Calculated properties

According to GGA-PBEsol, ZnBeS2 [P-4m2, #115] (-2.4% [100] uniaxial strain) has a theoretical Eg^dir of 2.959 eV.

At the GFN1-xTB (tight binding) level, ordered AlP0.5As0.5 [P-4m2, #115] (+3% isotropic strain within the (001) plane) shows a volume per atom of 22.0 Å^3/atom.

At the PET-OMAD-S (machine-learned potential) level, Ti3Al [P63/mmc] (at 4.5 GPa) shows an elastic stiffness constant C44 of 87.04 GPa, a Poisson's ratio (Voigt–Reuss–Hill average) of 0.260, a longitudinal sound speed in the polycrystalline material of 7.391 km/s, a vt (polycrystal) of 4.211 km/s and a Debye temperature derived from elastic moduli of 558.7 K. When Ti3Al (P63/mmc) at ambient pressure is measured, the C44 is 64.1 GPa (single crystal, rectangular parallelepiped resonance), the Poisson's ratio is 0.31 (polycrystal, 298 K) and the Debye temperature is 495 K (polycrystal, calorimetric, specific heat).

According to r2SCAN meta-GGA, zinc-blende ZnSe [F-43m] (-0.8% uniaxial strain along [001]) has a ΔE vs. the undeformed cell of 0.240 meV/atom and a uniaxial tensile stress (negative in compression) of -0.422 GPa.

At the PET-OMAD-S (machine-learned potential) level, ordered AlP0.5Sb0.5 [P-4m2, #115] shows a Voigt–Reuss–Hill shear modulus of 33.17 GPa, a Young's modulus E in the Hill approximation of 85.01 GPa, an elastic stiffness constant C11 of 116.0 GPa, an elastic stiffness constant C12 of 30.32 GPa, an elastic stiffness constant C13 of 48.90 GPa and an elastic stiffness constant C33 of 95.70 GPa.

According to GGA-PBEsol, CoAsS [P213, #198] has a theoretical Eg^dir of 1.114 eV.

According to GGA-PBEsol, MgGeN2 [R3m, #160] (ε_biax = +1.5% in the (0001) plane, all other strains zero) has an average distance from each atom to its closest neighbor of 1.890 angstrom.

At the GGA-PBEsol level, TiTaNb2C4 [I-4m2] shows an elastic stiffness constant C33 of 717.7 GPa, an elastic stiffness constant C44 of 188.0 GPa, a Poisson's ratio (Voigt–Reuss–Hill average) of 0.209, a longitudinal sound speed in the polycrystalline material of 8.323 km/s, a vt (polycrystal) of 5.048 km/s and a Debye temperature derived from elastic moduli of 752.8 K.

At the GGA-PBEsol level, PtHfSi [F-43m, #216] (-1.5% isotropic strain within the (111) plane) shows a bulk elastic modulus of 188 GPa.

According to PET-MAD-S 1.6 (machine-learned potential), rutile RuO2 (+3% isotropic strain within the (001) plane) has a volume per atom of 10.8 Å^3/atom. When unstrained RuO2 (P42/mnm) is measured, the volume is 10.46 Å³/atom (diffraction).

At the PBE+D4 level, Au2S [Pn-3m, #224] shows an effective mass of electrons of 0.25 m_e.

At the WC level, GaRu2Ti [P4/mmm, #123] (constrained to the TiRu2Al lattice) shows a density of states within about 0.2 eV of the Fermi energy of 0.598 states/eV per atom and an average electron speed at the Fermi level of 3.958 10⁵ m/s.

At the r2SCAN meta-GGA level, NiZr2 [I4/mcm, #140] (+2.4% [100] uniaxial strain) shows a volume per atom of 18.4 Å^3/atom. As measured, unstrained NiZr2 (I4/mcm) has a volume of 18.47 Å³/atom (diffraction).

At the DFT-LDA level, NiAg2Al [F-43m] shows a volume per atom of 14.1 Å^3/atom.

At the GGA-PBE level, Rb2Te [Fm-3m, #225] (constrained to the Rb2Se lattice) (remark: doubtful) shows a hole effective mass (harmonic mean over directions) of 1.898 m_e.

At the GGA-PBEsol level, ordered Si0.5Ge0.25Sn0.25 [Pmm2, #25] shows a bulk elastic modulus of 71 GPa.

According to r2SCAN meta-GGA, TaMo [P4/nmm] (on the lattice of WMo) has a phonon-limited basal-plane resistivity at 300 K of 4.374 μΩ cm, a ρc (phonon-limited, 300 K) of 4.938 μΩ cm, a dimensionless electron–phonon coupling λel-ph of 0.272 and an electron mean free path λ (300 K) of 16.32 nm.

According to MACE-MPA-0 (machine-learned potential), NbTa2N3 [R32, #155] has a formation energy of -1.09 eV atom⁻¹.

According to GGA-PBE, BiNaSe2 [R-3m, #166] (remark: doubtful) has a hole effective mass (harmonic mean over directions) of 0.753 m_e.

According to RPBE, MoTiN [I-4m2, #119] has a density of states within about 0.2 eV of the Fermi energy of 0.604 states/eV per atom.

According to GGA-PBE, Al3P2Sb [I-4m2] (remark: doubtful) has an effective mass of electrons of 0.35 m_e.

At the GGA-PBEsol level, magnesite (MgCO3) shows a softest optical mode frequency at q = 0 (negative if unstable) of 213.2 cm^-1, an average κL at 300 K of 15.89 W m-1 K-1, a κ_lat ⊥ c at 300 K of 15.90 W m-1 K-1, a phonon thermal conductivity along the c-axis at 300 K of 15.86 W m-1 K-1 and an average κL at 300 K (isotopically pure) of 16.23 W m-1 K-1. In experiments on it, the thermal conductivity is 5.83 W/(m K) (magnesite) and the thermal conductivity is 5.83 W/(m K) (magnesite, polycrystal, 298 K, average over crystal orientations).

At the PET-OMAD-S (machine-learned potential) level, delafossite RhCuO2 shows a volume per atom of 11.5 Å^3/atom. Measurements on RhCuO2 (R-3m) find a volume of 11.71 Å³/atom (diffraction).

At the PET-OMAD-S (machine-learned potential) level, Mg2Pb [Fm-3m] (remark: without LO-TO splitting) shows a highest phonon wavenumber at q = 0 (without LO–TO splitting) of 199 cm^-1.

At the r2SCAN meta-GGA level, AlB2-type TiB2 [P6/mmm, #191] shows a phonon-limited basal-plane resistivity at 300 K of 6.361 μΩ cm, a ρc (phonon-limited, 300 K) of 8.011 μΩ cm, a dimensionless electron–phonon coupling λel-ph of 0.124 and an electron mean free path λ (300 K) of 37.54 nm. In experiments on it, the resistivity is 9 μΩ cm (C32 hexagonal) and the resistivity is 6.5 μΩ cm (single crystal, along c, 293 K).

According to GGA-PBEsol, InBiAu [F-43m, #216] (remark: without LO-TO splitting) has a highest phonon wavenumber at q = 0 (without LO–TO splitting) of 99 cm^-1.

At the GGA-PBEsol level, AgRh [P4/mmm] (remark: doubtful) shows a magnetic moment per atom of 0.31 μ_B/atom.

At the GGA-PBEsol level, ordered Hf0.5Zr0.5C [P-6m2, #187] shows a volume per atom of 14.8 Å^3/atom.

According to r2SCAN meta-GGA, AgRb3Br4 [Pm-3m, #221] (remark: doubtful: it includes the strain energy of another functional's geometry) has a formation energy referenced to the Fm-3m phases of RbBr and AgBr of 108.6 meV/atom.

At the GGA-PBEsol level, B20 GaPd shows a bulk elastic modulus of 157 GPa.

According to PET-OMat-S (machine-learned potential), wurtzite ZnS [P63mc, #186] (-0.8% isotropic strain within the (0001) plane) has an average κL at 300 K of 34.36 W m-1 K-1, a κ_lat ⊥ c at 300 K of 33.82 W m-1 K-1, a phonon thermal conductivity along the c-axis at 300 K of 35.43 W m-1 K-1 and an average κL at 300 K (isotopically pure) of 38.10 W m-1 K-1. In experiments on unstrained ZnS (F-43m), the thermal conductivity is 27 W/(m K) (m-ZnS grade). In experiments on unstrained ZnS (phase not stated), the thermal conductivity is 0.26 W/(cm K) (300 K). In experiments on unstrained ZnS (wurtzite, P63mc), the thermal conductivity is 27 W/(m K) (in the basal plane).

At the EAM (force field) level, TiCuAl [P3m1] shows a softest optical mode frequency at q = 0 (negative if unstable) of 97.44 cm^-1.